zinc-blende ZnSe (F-43m), -1.5% axial strain in the [001] direction / DFT-LDA / volume per atom 21.6 A^3/atom [observed: unstrained ZnSe (F-43m): volume 22.76 Å³/atom (diffraction)]
Ca2STe (R3m) / r2SCAN meta-GGA / volume per atom 27.9 A^3/atom
IrCdLiH6 (F-43m) / DFT (PBEsol) / volume per atom 8.5 A^3/atom
NiCo2Si3P6 (C2) / MACE-MPA-0 (machine-learned potential) / volume per atom 16.5 A^3/atom